21R-silicon carbide, under biaxial strain of -0.8% in the (10-10) plane; MEAM (force field); average volume per atom: 10.2 Å^3/atom; vs expt.: unstrained SiC (P3m1): volume 10.34 Å³/atom (diffraction)
tetragonal sodium zinc phosphide NaZnP [P4/nmm], uniaxially strained by +3% along [001], zero transverse strain; PBEsol (remark: without LO-TO splitting); highest phonon wavenumber at q = 0 (without LO–TO splitting): 286 1/cm
Zn7S4Se3 [R3m], -0.75% biaxial strain in the (0001) plane; mBJ; calculated VBM–CBM gap: 2.96 eV
Ga2PAs [P3m1], +4.5% shear strain between [11-20] and [1-100]; PBEsol+D3 (remark: without LO-TO splitting); highest phonon wavenumber at q = 0 (without LO–TO splitting): 365 1/cm